rhombohedral In2Al7Ni6 (space group R3), +1.2% axial strain in the [1-100] direction | RPBE | density of states within about 0.4 eV of the Fermi energy: 0.303 states/eV per atom
cubic CdMgLi2 (space group Fm-3m) | PET-MAD-S 1.6 (machine-learned potential) | volume: 18 Å³/atom
orthorhombic SnZnMgO4 (space group Imma) | HSE06@PBE | calculated band gap E_g: 2.8 eV
orthorhombic GaTlTeSe (space group Ama2) | MACE-MPA-0 (machine-learned potential) | formation energy: -0.5 eV/atom
rhombohedral ZnCdSe2 (space group R3m), +4.5% biaxial strain parallel to (0001), zero out-of-plane strain | SevenNet-l3i5 (machine-learned potential) | minimum optical phonon frequency ω_min at the Γ point (imaginary modes negative): 46.95 cm^-1
rhombohedral Pb2SSe (space group R-3m), at 0.5 GPa | DFT (PBEsol) (remark: without LO-TO splitting) | highest-frequency Γ mode without LO–TO splitting: 191 cm^-1
tetragonal Fe2CaSrO6 (space group P4/mmm), (100) biaxial strain, ε = +3% | DFT (PBE) | density of states within about 0.2 eV of the Fermi energy: 0.226 states/eV per atom | spin polarisation in the vicinity of the Fermi level: -27.42 % | maximum site-projected spin moment: 2.903 μB | average in-plane stress (tensile positive): 7.102 GPa
tetragonal MoW3O12 (space group I4mm), at 6 GPa | DFT (PBEsol) | volume: 13 Å³/atom
gamma-Si3N4 (space group Fd-3m), +1% biaxial strain in the (001) plane | DFT (PBE) | volume: 9 Å³/atom; vs experiment: unstrained Si3N4 (P63/m): volume 10.39 Å³/atom (200 K, diffraction)
HfSe2, ultrathin sheet, in-plane ε_xx = ε_yy = +4% | DFT (PBE) | strain energy per atom: 33.05 meV/atom | average in-plane stress (tensile positive): 2.893 N/m
TiVCu3Cd3 (space group P4mm), on the lattice of TiVCu3In3 | DFT (PBE) | density of states within about 0.2 eV of the Fermi energy: 0.853 states/eV per atom | spin polarisation in the vicinity of the Fermi level: -13.84 % | maximum site-projected spin moment: 1.226 μB
tetragonal Hf2GeSiO8 (space group P-4m2), at 1.5 GPa | MACE-MPA-0 (machine-learned potential) | volume: 10 Å³/atom
MgDy4Co (space group F-43m) | DFT (PBE) | volume: 26 Å³/atom
orthorhombic VTiGe2 (space group Pmm2) | revPBE | density of states within about 0.2 eV of the Fermi energy: 0.665 states/eV per atom | average Fermi velocity: 3.939 10⁵ m/s
rhombohedral VAlGe2 (space group R3m) | r2SCAN meta-GGA | density of states within about 0.2 eV of the Fermi energy: 0.697 states/eV per atom | average Fermi velocity: 4.594 10⁵ m/s
orthorhombic NiMnCoFe (space group Pmmm) | PW91 | total magnetic moment per atom: 1.1 Bohr magnetons per atom; vs experiment: NiMnCoFe (fcc, Fm-3m): saturation moment per atom 0.19 μB (as-cast, not at 0 K)